Benchmark for orthorhombic PdGe

### Volume
| source | value | notes |
|---|---|---|
| vdW-DF3-opt2 | 16.24 Å³/atom | calculated |
| DFT (PBE) | 16.59 Å³/atom | calculated |
| SevenNet-l3i5 (machine-learned potential) | 16.72 Å³/atom | calculated |
| LAK | 17.09 Å³/atom | calculated |
| r2SCAN meta-GGA | 16.14 Å³/atom | calculated |
| OFR2 | 15.87 Å³/atom | calculated |
| HSE06 hybrid DFT | 16 Å³/atom | calculated |
| PBE0 | 15.97 Å³/atom | calculated |
| SevenNet-0 (machine-learned potential) | 16.64 Å³/atom | calculated |
| PET-OMAD-S (machine-learned potential) | 15.81 Å³/atom | calculated |
| r²SCAN+SOC | 16.13 Å³/atom | calculated |
| r²SCAN-L | 16.45 Å³/atom | calculated |
| r²SCAN+D4 | 15.98 Å³/atom | calculated |
| r²SCAN0 | 15.74 Å³/atom | calculated |
| lab | 15.75 Å³/atom | diffraction |

### Debye temperature
| source | value | notes |
|---|---|---|
| optB88-vdW | 287.4 K | calculated |
| HSE06 hybrid DFT | 309.6 K | calculated |
| r2SCAN meta-GGA | 314 K | calculated |
| PET-OMAD-S (machine-learned potential) | 293.8 K | calculated |
| DFT (PBEsol) | 311.9 K | calculated |
| lab | 299 K | orthorhombic MnP-type, ceramic, calorimetric, low-temperature specific heat fit below 6 K |